| formula | space group | system | method | remark | result | measured |
|---|---|---|---|---|---|---|
| MnInAl | P42/mmc | - | r²SCAN | not the ground state | net magnetic moment 1.0 μB per atom | - |
| InGeCrF₆ | P3 | +1.5% strain applied along the [11-20] axis | LDA | - | largest spin moment on one atom 2.698 μB | - |
| BeCd₂Te₃ | P3m1 | fixed BeZn₂Te₃ cell | HSE | - | computed smallest direct gap 2.549 eV | - |
| HfZrMoCu | P4mm | - | r²SCAN | - | volume 18 Å³ per atom | - |
| silicon ditelluride | Ibam | (001)-plane biaxial strain: +0.75% | LDA | - | lowest optical phonon at the zone centre (negative if imaginary) 45.05 cm⁻¹ | - |
| Ti₂Zn | P6₃/mmc | - | MACE-MPA-0 (machine-learned potential) | without LO-TO splitting | highest zone-center phonon frequency 223 cm⁻¹ | - |
| BaPd₂Au | R-3m | - | BEEF-vdW | - | density of states within about 0.2 eV of the Fermi level 0.355 states/eV per atom; mean Fermi velocity 7.864 10⁵ m/s | - |
| SnGe2 | Imm2 | - | r²SCAN | without LO-TO splitting | highest zone-center phonon frequency 269 cm⁻¹ | - |
| BClBrI | P2₁/m | 3 GPa | HSE06+D3 | - | computed smallest direct gap 4.139 eV | - |
| CsK₂ScP₂O₈ | P-3m1 | -2.4% strain applied along the [11-20] axis | LDA | - | computed band gap 4.2 eV | - |
| NbTaSi₂C₄ | P3m1 | -2.4% axial strain along [11-20] at fixed cross-section | GGA-PBEsol | - | lowest optical phonon at the zone centre (negative if imaginary) 70.47 cm⁻¹ | - |
| Ba2MgF6 | I4/mmm | - | r²SCAN | - | formation energy -4.1 eV per atom | - |
| Al₃P₂Sb | I-4m2 | (001)-plane biaxial strain: -2% | r²SCAN | - | lattice constant a 3.954 Å; lattice constant c 17.43 Å; density 3.225 g/cm³; mean distance to the nearest neighbour 2.422 Å; shortest distance from Sb to its first shell of neighbours 2.593 Å; longest distance from Sb to its first shell of neighbours 2.593 Å | - |
| Ca₂Co₂Ge₂C | C2/m | - | GGA-PBEsol | - | elastic Debye temperature 413.7 K | - |
| NaCl-type strontium monoxide | - | applied [001]–[110] shear of +1.2% | rigid-ion Morse (force field) | - | energy relative to the unstrained cell 0.217 meV/atom; shear stress 0.341 GPa | - |
| CdTe | R3m | - | HSE | - | volume 35 Å³ per atom | CdTe (F-43m): volume 34.01 Å³/atom (diffraction) |